crystal & symmetry & case & functional & remark & result & experiment \\
\hline
Yb$_{2}$OS$_{2}$ (010) & P2$_{1}$/c, monoclinic & 10.0 Å film & GGA-PBEsol & - & surface energy γ 1.26 J m⁻² & - \\
KTlCl$_{4}$ (001) & I4$_{1}$/a, tetragonal & 7.5 Å film & PBEsol+D3(BJ) & doubtful: it includes the strain energy of another functional's geometry & surface energy γ 0.26 J m⁻² & - \\
Zn$_{2}$As$_{2}$O$_{7}$ & P-1, triclinic & - & r2SCAN meta-GGA & - & mean atomic volume 12.0 A^3/atom & Zn2As2O7 (C2/c): volume = 12.13 Å³/atom (240 K, diffraction) \\
UO$_{2}$Br & - & two-dimensional crystal & GGA-PBEsol & - & largest local magnetic moment (spin contribution) 0.841 μB & - \\
MgBi2Te4 & R-3m & sheet, 1 layer & r2SCAN+D3(BJ) & - & cleaving energy 0.31 J m⁻² & - \\
Co3NiCu2 & P-6m2 & (11-20) surface, 6.2 Å film & r2SCAN meta-GGA & - & surface energy γ 2.24 J m⁻² & - \\
NaAlPO4F & C2/c & neutral F vacancy, 48-atom cell, from the pure elements & GGA-PBEsol & - & E$_{form}$ 6.63 eV & - \\
SrRuSi$_{2}$ & - & (010)-oriented film, about 8 Å thick (on the ordered crystal's own axes), with Os for the outermost Ru & HSE06 hybrid DFT & - & theoretical band-gap energy 0.00 eV & - \\
CoNi5Cu4 & P4/mmm & (110) surface, 5.2 Å film & HSE06 hybrid DFT & doubtful: the cells may be in different spin or electronic states, so their differences needn't come from the stated change & near-Fermi-level density of states (DOS, window half-width ≈ 0.2 eV) 0.202 states/eV per atom; spin polarisation near the Fermi level 3.34 %; largest local magnetic moment (spin contribution) 2.250 μB & - \\
TiBaN2 & No. 129 & - & PBEsol+DMFT & - & largest local d moment surviving at long times in the paramagnet 0.047 μB; max. d-shell μ$_{inst}$ 1.382 μB & - \\
YRhPtSi$_{2}$ & P4/nmm, tetragonal & - & GGA-PBEsol & - & near-Fermi-level density of states (DOS, window half-width ≈ 0.4 eV) 0.367 states/eV per atom & - \\
ZrSe$_{2}$ & R-3m, rhombohedral & two-dimensional crystal, 1 layer & DFT-LDA & - & electron affinity 5.39 eV & ZrSe2 (P-3m1): electron affinity = 5.02 eV ((001) face, photoemission threshold minus known band gap) \\
LiAc2FeO6 & Fm-3m & neutral Fe-on-Li antisite, 40-atom cell & r2SCAN meta-GGA & not the ground state & net spin magnetic moment per cell 17 μB; largest local magnetic moment (spin contribution) 3.040 μB & - \\
Ca$_{3}$Mg$_{4}$ (101) & I4/mmm, tetragonal & 7.4 Å film & GGA-PBEsol & - & WF 3.12 eV & - \\
Hf$_{2}$Ta$_{2}$C$_{3}$N & Pmmm, orthorhombic & point defect $\mathrm{V_{Hf}}$ (q = 0) (next to 6 C), 32-atom cell, from the pure elements & GGA-PBEsol & - & E$_{form}$ 6.16 eV & - \\
HfCoNiIn & F-43m, cubic & point defect $\mathrm{Fe_{Ni}}$, 1 in 8 & MACE-MPA-0 (machine-learned potential) & - & substitution energy 0.63 eV & - \\
PtAgCu2 & P4/mmm & (110) surface, 3.9 Å film & HISS & doubtful: it includes the strain energy of another functional's geometry & surface energy γ 1.50 J m⁻² & - \\
Sr$_{5}$Au$_{2}$Ga & Fmmm, orthorhombic & point defect $\mathrm{V_{Sr}}$ (q = 0) (9-fold site), 32-atom cell, from the pure elements & PET-OMat-S (machine-learned potential) & - & E$_{form}$ 1.21 eV & - \\
MgV2O2F8 & C2/m & sheet, 2 layers & rVV10 & doubtful & CBM effective mass 7.49 m_e & - \\
PbCdSn$_{3}$Te$_{5}$ & Cm, monoclinic & - & PET-OMat-S (machine-learned potential) & - & formation enthalpy -0.32 eV per atom & - \\
V$_{4}$InC$_{2}$Sb (11-20) & P-6m2, hexagonal & 4.6 Å film & HSE06 hybrid DFT & - & near-Fermi-level density of states (DOS, window half-width ≈ 0.2 eV) 0.476 states/eV per atom & - \\
Y$_{3}$CuGa$_{2}$Al$_{3}$ & P-62m, hexagonal & - & r2SCAN meta-GGA & - & formation enthalpy -0.68 eV per atom & - \\
Zr$_{3}$C$_{2}$Si & P6$_{3}$/mmc, hexagonal & point defect $\mathrm{V_{C}}$ (q = 0), 36-atom cell & r2SCAN meta-GGA & - & near-Fermi-level density of states (DOS, window half-width ≈ 0.4 eV) 0.341 states/eV per atom & - \\
Cs$_{2}$Rh$_{2}$NiS$_{4}$ (110) & Fmmm, orthorhombic & 10.1 Å film & GGA-PBEsol & - & valence band maximum below the vacuum level 3.70 eV & - \\